Computed values

Task: estimate the non-SCC DFTB (tight binding) result for the (100) α-cristobalite SiO2 surface (space group #92) (5.0 Å film).
Answer: surface energy γ 0.88 J/m2
Experimentally, SiO2 (amorphous) has a mean surface energy of 0.26 J/m² (296 K, total surface energy (enthalpy), heat of solution).

Q: What does GGA-PBE give for the (001) YNbO4 surface (space group #4) (5.3 Å film)?
A: The ionization potential (IP) is 3.56 eV.

Task: estimate the HSE06@PBE result for the (11-20) Ca2Zn2S3Se surface (space group #156) (4.2 Å film).
Answer: electron affinity χ 2.60 eV

Task: estimate the r²SCAN result for the (11-20) TaVC surface (space group #156) (7.6 Å film).
Answer: calculated E_gap 0.00 eV

Q: What does GGA-PBEsol give for Zn3SSe2 (space group #146)?
A: The enthalpy of formation is -0.70 eV atom⁻¹.

Task: estimate the GGA-PBEsol result for a neutral C vacancy (next to 1 Ga and 3 V) in GaVC2 (space group R3m) (28-atom cell, from the pure elements) (remark: doubtful: it includes the strain energy of another functional's geometry).
Answer: ΔE_f 1.61 eV

Task: estimate the GGA-PBE result for Na8Li4Mn2BrCl15 (space group #115).
Answer: a-axis length 7.882 Å and c 11.08 Å

Task: estimate the GGA-PBEsol result for IrCo5 (space group #65).
Answer: mean atomic volume 11.0 A^3/atom

Q: What does GGA-PBEsol give for the (100) LaCu2Si2 surface (space group #139) (6.2 Å film)?
A: The work function is 3.98 eV.

Q: What does PBE+D3(BJ) give for 4H-SnS2 (space group P63mc)?
A: The calculated maximum gap around the Fermi energy is 1.075 eV and the calculated energy separation between the highest filled and lowest empty states is 1.075 eV.
Experimentally, SnS2 (P63mc) has a band gap of 2.22 eV (4-layer polytype, optical absorption).

Task: estimate the MS2 result for Fe_Li in LiTi2O4 (space group #141) (1 in 4) (remark: doubtful: it includes the strain energy of another functional's geometry).
Answer: ΔE_sub 3.60 eV

Q: What does r²SCAN give for Si_Bi in In2GaP2Bi (space group #156) (1 in 4)?
A: The a-axis length is 4.211 Å, the c is 10.47 Å, the average bond length at the dopant site (4 nearest neighbors) is 2.459 Å and the relative variation of the volume per atom is -2.836 %.

Task: estimate the LDA result for the (010) ScCoSi surface (space group #62) (7.9 Å film).
Answer: density of states N(E) averaged over approximately E_F ± 0.2 eV 0.866 states/eV per atom

Task: estimate the LDA result for CoTiO3 (space group R-3) (remark: doubtful: it includes the strain energy of another functional's geometry).
Answer: enthalpy of formation -2.46 eV atom⁻¹
When it is measured, the formation enthalpy is -1208 kJ/mol (298 K, Kubaschewski's thermochemical tables).

Task: estimate the RPBE result for the (110) surface of Ca4ZnO5 (space group I4/m) (10.6 Å film).
Answer: ionization potential (IP) 3.01 eV

Task: estimate the rVV10 result for a (110)-cut slab of LiZnN (about 10 Å thick, with In for the outermost Li).
Answer: electron affinity χ 3.51 eV